| compound | symmetry | case | functional | remark | highest Γ-point phonon frequency [cm⁻¹] | lab value |
|---|---|---|---|---|---|---|
| NaLiTiF6 | P312, trigonal | - | DFT (PBEsol) | without LO-TO splitting | 589 | - |
| ordered In0.25Ga0.75P0.25Sb0.5As0.25 | Pmm2, orthorhombic | uniaxial strain ε = -2% along [001] | SevenNet-l3i5 (machine-learned potential) | without LO-TO splitting | 319 | - |
| α-SnSe | Pnma, orthorhombic | - | DFT-LDA | without LO-TO splitting | 184 | - |
| MgC2 | P4_2/mnm, tetragonal | - | DFT (PBEsol) | without LO-TO splitting | 1948 | - |
| Ge2Sn4SiC | Amm2, orthorhombic | uniaxial strain ε = -1.6% along [100] | HSE06 hybrid DFT | without LO-TO splitting | 515 | - |
| CaCdAsH | P6_3mc, hexagonal | uniaxial strain ε = +0.5% along [11-20] | DFT (PBEsol) | without LO-TO splitting | 1330 | - |
| Mg2Al2Te4Se | P-3m1, trigonal | uniaxial strain ε = -1% along [1-100] | r²SCAN+D3(BJ) | without LO-TO splitting | 420 | - |
| In2O3 | Pbcn, orthorhombic | biaxial ε_∥ = -1.5%, (010) plane | r2SCAN meta-GGA | without LO-TO splitting | 636 | In2O3 (Ia-3): highest zone-centre phonon = 636 cm⁻¹ (at 10 K, by Raman spectroscopy, on a single crystal) |
| CsBeAs | C2/m, monoclinic | - | DFT (PBEsol) | without LO-TO splitting | 630 | - |
| Ga5N3P2 | R3m, rhombohedral | - | DFT (PBEsol) | without LO-TO splitting | 635 | - |
| ordered Sr0.5Ca0.5O | Pnma, orthorhombic | - | DFT (PBEsol) | without LO-TO splitting | 564 | - |
| Zr2NbCo2 | Immm, orthorhombic | biaxial ε_∥ = +1.2%, (001) plane | DFT (PBEsol) | without LO-TO splitting | 242 | - |
| LaPtZn | P-6m2, hexagonal | - | PET-OMAD-S (machine-learned potential) | doubtful: it relaxed to a cell whose proportions differ from the given one's by over 8%; without LO-TO splitting | 175 | - |
| LaCdAsO | P4/nmm, tetragonal | at the lattice parameters of LaZnAsO | HSE06 hybrid DFT | without LO-TO splitting | 433 | - |
| BaIrF6 | R-3m, rhombohedral | biaxial ε_∥ = -0.75%, (11-20) plane | r2SCAN meta-GGA | doubtful: the cells may be in different spin or electronic states, so their differences needn't come from the stated change; without LO-TO splitting | 623 | - |
| SnZn4Se5 | I-4m2, tetragonal | - | r2SCAN meta-GGA | without LO-TO splitting | 231 | - |
| LaMnSi2 | Cmcm, orthorhombic | - | SevenNet-0 (machine-learned potential) | without LO-TO splitting | 347 | - |
| MgTiO3 | Cmc2_1, orthorhombic | - | rigid-ion Morse (force field) | without LO-TO splitting | 837 | MgTiO3 (R-3): highest zone-centre phonon = 714 cm⁻¹ (powder, 293 K, Raman spectroscopy) |
| Mg2PbSnTe4 | P2/m | - | r2SCAN meta-GGA | without LO-TO splitting | 193 | - |
| Na2ScO6Br | R-3, rhombohedral | - | DFT (PBEsol) | without LO-TO splitting | 731 | - |
| B3PAsSb | Cm, monoclinic | - | DFT (PBEsol) | without LO-TO splitting | 762 | - |
| Ru4Al3In9 | P1 | +1.2% biaxial strain in the (001) plane | SevenNet-l3i5 (machine-learned potential) | without LO-TO splitting | 334 | - |
| ordered Cs0.5Rb0.5Te | Pmc2_1, orthorhombic | biaxial ε_∥ = +1%, (001) plane | DFT (PBEsol) | without LO-TO splitting | 155 | - |
| ordered AgZnAl0.5Ga0.5Te3 | P1, triclinic | under an applied pressure of 1.5 GPa | HSE06 hybrid DFT | without LO-TO splitting | 340 | - |